DFT results

[r2SCAN+rVV10] AcIr2In2 (I4/mmm): average volume per atom = 22.6 Å3/atom
[r2SCAN meta-GGA] Hf2Sn (Pnma, no. 62): average volume per atom = 21.5 Å3/atom
[HSEsol] Cd2Sn2As3P (C2, no. 5): average volume per atom = 26.8 Å3/atom
[r2SCAN+rVV10] MgZr(PO4)2·4H2O (P-1, no. 2): average volume per atom = 9.6 Å3/atom; vs lab value: volume = 9.85 Å³/atom (diffraction)
[r2SCAN meta-GGA] BaSrLa4O8 (Pmc21, no. 26): average volume per atom = 17.3 Å3/atom
[r2SCAN meta-GGA] WGe63 (P-43m, no. 215): average volume per atom = 22.9 Å3/atom
[r2SCAN meta-GGA] cubic LaAlO3 (Pm-3m): average volume per atom = 10.9 Å3/atom; vs lab value: volume = 11.11 Å³/atom (diffraction)
[r2SCAN+rVV10] Zr3Pt3Sb4 (I-43d, no. 220): average volume per atom = 20.9 Å3/atom